MgPb2S2Se (Immm)
functional: PET-OMat-S (machine-learned potential)
remark: without LO-TO splitting
highest-frequency Γ mode without LO–TO splitting: 206 1/cm

OsSi4P4 (P1), +3% uniaxial strain along [010]
functional: r2SCAN
ΔE vs. the undeformed cell: 10.53 meV/atom
stress along the uniaxial loading direction (positive for tension): 6.614 GPa

Au2Cl3Na (I4/mmm), on the lattice of NaAg2Cl3
functional: MS0
DOS within ~0.2 eV of E_F: 0.195 states/eV per atom

Al3GaN5Y (Imm2), +1.5% biaxial strain in the (100) plane, other dimensions held
functional: r2SCAN
static dielectric constant ε_0: 11

Al5NP4 (R3m)
functional: GFN1-xTB (tight binding)
softest optical mode frequency at q = 0 (negative if unstable): 63.44 1/cm

In5Sb3SnTe (P1)
functional: r2SCANh
computed band gap E_g: 0.4 eV

Ag3F2H (P-3m1)
functional: PET-MAD-S 1.6 (machine-learned potential)
softest optical mode frequency at q = 0 (negative if unstable): -211.5 1/cm

2H-molybdenum ditelluride (P63/mmc), +1% uniaxial strain along [11-20]
functional: rev-vdW-DF2
cell volume per atom: 26 A^3/atom
measured: unstrained MoTe2 (P63/mmc): volume = 24.96 Å³/atom (diffraction)